First-principles data

compound; symmetry; case; experiment; functional; remark; result
rhombohedral ordered Ge0.5Si2.5N4; R-3m; -; -; GGA-PBE; -; "Hill shear modulus 231.5 GPa; VRH Young's modulus 544.3 GPa; elastic stiffness c11 630.2 GPa; elastic stiffness c12 125.5 GPa; elastic stiffness c13 80.11 GPa"
cubic Cu4HN; P-43m; +2.4% biaxial strain in the (001) plane; -; GGA-PBEsol; -; lowest optical phonon frequency at Γ (imaginary shown as negative) 43.44 cm-1
C14 Fe2Sc; P63/mmc; no spin; -; GGA-PBEsol; -; electronic density of states near the Fermi level (within about 0.4 eV) 1.521 states/eV per atom
InLiO; P4/mmm; +3% biaxial strain in the (110) plane; -; rSCAN; -; "electronic density of states near the Fermi level (within about 0.2 eV) 0.134 states/eV per atom; mean biaxial stress (tension positive) 4.049 GPa"
orthorhombic CdMgO4Zn2; Amm2; +1.5% uniaxial strain along [010]; -; r2SCAN+D3(BJ); -; conduction-band effective mass 0.23 mₑ
cubic Ga4N; P-43m; -; -; rev-vdW-DF2; -; electronic density of states near the Fermi level (within about 0.2 eV) 0.466 states/eV per atom
LaIn2N3; P-3m1; P3m1 order with 17% unlike pairs; -; r2SCAN+SOC; -; E_rel (reference: P-3m1 ordering, 33% unlike pairs) 31.18 meV per atom
tetragonal ordered Cd0.5Zn2.5P2; P-42m; -; -; GGA-PBEsol; -; "unit-cell parameter a 5.759 Å; lattice parameter c 5.629 Å; density 5.009 g/cc; mean nearest-neighbour distance 2.438 Å"
trigonal C2Ge2Si3Zr; P3m1; -; -; PET-OMAD-S (machine-learned potential); -; lowest optical phonon frequency at Γ (imaginary shown as negative) -80.47 cm-1
rhombohedral ordered In0.5Ga0.5S; R3m; -; -; DFT-LDA; -; "hole effective mass (harmonic mean over directions) 0.251 mₑ; Hill shear modulus 22.65 GPa; VRH Young's modulus 56.50 GPa; elastic stiffness c11 97.19 GPa; elastic stiffness c12 30.27 GPa"
rhombohedral Ir3La; R-3m; at 12 GPa; -; SevenNet-0 (machine-learned potential); -; mean atomic volume 17.8 Å3/atom
cubic AsNa3Se3; P213; on the lattice of Na3SbSe3; -; GGA-PBE; -; "mean nearest-neighbour distance 2.701 Å; average of the 3 shortest interatomic distances from the As site 2.437 Å"
cubic InN4V3; Pm-3m; -; -; GGA-PBE; not the ground state; ΔEf -0.32 eV per atom
cubic GeMnNiRh; F-43m; -; -; r2SCAN meta-GGA; -; calculated E_gap 0.00 eV
wurtzite copper monochloride; P63mc; -; CuCl (F-43m): bulk modulus 38.1 GPa (powder, high-pressure neutron diffraction); GGA-PBE; -; bulk modulus B0 48 GPa
monoclinic ordered GaP0.5As0.5; Cm; -1.6% uniaxial strain along [001]; -; MACE-MPA-0 (machine-learned potential); -; "strain energy 1.642 meV per atom; uniaxial normal stress (compression negative) -1.455 GPa"
hexagonal Al (aluminium); P6/mmm; -; -; SCAN; -; "total density of states (TDOS) at EF 0.435 states/eV per atom; energy relative to fcc 95.79 meV per atom"
cubic indium monophosphide; F-43m; -; volume 25.41 Å³/atom (diffraction); WC; -; mean atomic volume 25.3 Å3/atom
orthorhombic HfN2W; Ama2; -; -; PET-MAD-S 1.6 (machine-learned potential); -; "Hill shear modulus 220.8 GPa; VRH Young's modulus 527.3 GPa; maximum zone-centre vibrational frequency of the computational cell 652.5 cm-1; E_rel (reference: P-6m2 ordering, 25% unlike pairs) -89.01 meV per atom; Voigt-Reuss-Hill Poisson ratio ν_VRH 0.194; polycrystalline P-wave velocity 6.242 km/s"
TaSi5C5Sn; P3; +1.5% uniaxial strain along [11-20]; -; GGA-PBE; -; "electronic density of states near the Fermi level (within about 0.4 eV) 0.234 states/eV per atom; strain energy 1.669 meV per atom; uniaxial normal stress (compression negative) 2.880 GPa"
MoTe2; -; sheet, -1% biaxial strain in its plane; -; GGA-PBE; -; lowest optical phonon frequency at Γ (imaginary shown as negative) 114.7 cm-1
cubic strontium titanium trioxide; Pm-3m; -4.5% uniaxial strain along [111]; unstrained SrTiO3 (Pm-3m): volume 11.91 Å³/atom (diffraction); DFT-LDA; -; mean atomic volume 11.3 Å3/atom
trigonal Al4BN6Sc; P3m1; -; -; r2SCAN meta-GGA; -; calculated lowest direct band-gap energy E_dir 2.772 eV
BSb (boron antimonide); -; freestanding sheet, +1.2% biaxial strain in its plane; -; GGA-PBE; -; "strain energy 6.486 meV per atom; average in-plane stress (tensile positive) 1.426 N/m"
h-BN; P63/mmc; at 2 GPa; "BN (cubic, F-43m) at ambient pressure: shear modulus 405 GPa (polycrystal, 298 K, binderless sintered, grain size 2-12 um); BN (hexagonal layered, P63/mmc) at ambient pressure: C11 819 GPa (Brillouin scattering); BN (hexagonal, P63/mmc) at ambient pressure: Young's modulus 85.495 GPa (ceramic, 298 K, hot-pressed, parallel to pressing), C12 150 GPa"; rev-vdW-DF2; -; "Hill shear modulus 100.5 GPa; VRH Young's modulus 248.3 GPa; elastic stiffness c11 931.3 GPa; elastic stiffness c12 217.1 GPa; elastic stiffness c13 -2.01 GPa"
LaAgW2O8; C2/m; -1% biaxial strain in the (001) plane; -; HSE06@PBE; -; calculated E_gap 4.71 eV
trigonal GaGe2SbTe5; P3m1; -; -; GGA-PBE; -; electronic density of states near the Fermi level (within about 0.2 eV) 0.280 states/eV per atom
KLiCrCl6; F-43m; -; -; GGA-PBEsol; -; ΔEf -1.30 eV per atom
monoclinic ordered HfSi0.75Ge0.25; P2/m; at 10 GPa; -; GGA-PBEsol; -; "unit-cell parameter a 4.499 Å; unit cell dimension b 3.799 Å; lattice parameter c 7.555 Å; density 11.21 g/cc; mean nearest-neighbour distance 2.669 Å; average of the 12 shortest interatomic distances from the Hf site 2.853 Å"
tetragonal AuGaO2; P4mm; -; -; vdW-DF-C09; -; ΔEf -0.40 eV per atom
tetragonal HfO6Pb2Ti; P4mm; -1.6% biaxial strain in the (110) plane; -; GGA-PBEsol; doubtful; conduction-band effective mass 0.91 mₑ
ZnIn2Se4; I-4; -1% biaxial strain in the (001) plane; unstrained ZnIn2Se4 (defect chalcopyrite, I-4): band gap 1.82 eV (photoelectric); HSE06@PBE; -; calculated E_gap 1.68 eV